Computed values

## YTiAl2O6 [I-42m, no. 121], in the unit cell of YLuAl2O6
PBEsol0 results
largest atomic spin magnetic moment: 0.766 μ_B

## NiWO4 [P2/c], spins alternating (001) planes
DFT-PBE results
largest atomic spin magnetic moment: 1.508 μ_B
total energy relative to the FM-initialised calculation: -11.98 meV per Ni atom
experiment: NiWO4 (P2/c): ordered moment = 2.25 μB (for Ni, by neutron diffraction, on a single crystal)

## CrSBr, 2D form, uniaxial strain εyy = +1.2%, y in-plane and ⊥ shortest lattice vector
MS2 results
largest atomic spin magnetic moment: 2.757 μ_B

## SrFe2O3 [Cmmm, no. 65]
DFT-PBEsol results
remark: doubtful
largest atomic spin magnetic moment: 2.647 μ_B

## Cr5Ag7O12 [C2, no. 5]
DFT-r2SCAN results
largest atomic spin magnetic moment: 2.990 μ_B

## LaBi2FeO6 [R3, no. 146]
DFT (LDA) results
largest atomic spin magnetic moment: 3.848 μ_B

## GdLuO3 [P3m1, no. 156], in the unit cell of LaLuO3
DFT-PBE results
largest atomic spin magnetic moment: 6.771 μ_B

## CoNi2WO6 [R3, no. 146]
PBEsol+U results
largest atomic spin magnetic moment: 2.647 μ_B

## hexagonal Gd2O3 [P-3m1]
DFT (LDA) results
largest atomic spin magnetic moment: 6.778 μ_B

## Na2CoInF7 [Ima2]
PBE+U results
largest atomic spin magnetic moment: 2.800 μ_B

## Mo4GaSe8 [F-43m], +1% biaxial strain in the (111) plane, other dimensions held
DFT-PBEsol results
remark: doubtful: the cells may differ in a second way, such as a distortion that only some of them made, so their differences needn't come from the stated change
largest atomic spin magnetic moment: 0.174 μ_B
strain energy: -0.650 meV/atom
average of the two in-plane principal stresses (tension taken as positive): 1.348 GPa

## PbSrFeBiO6 [F-43m, no. 216], at p = 3 GPa
DFT-PBEsol results
remark: not the ground state
largest atomic spin magnetic moment: 2.373 μ_B

## CaZn3Cr4O12 [Im-3, no. 204]
PBE+U results
largest atomic spin magnetic moment: 2.270 μ_B

## CdFeTe2 [P-4m2], +3% biaxial strain in the (001) plane, other dimensions held
DFT-PBE results
largest atomic spin magnetic moment: 3.113 μ_B
average of the two in-plane principal stresses (tension taken as positive): 2.254 GPa

## Li5NiOF5 [P4/mmm]
PBE+U results
largest atomic spin magnetic moment: 1.760 μ_B

## MgCd2CoO4 [R3m, no. 160]
DFT-PBEsol results
remark: not the ground state
largest atomic spin magnetic moment: 2.538 μ_B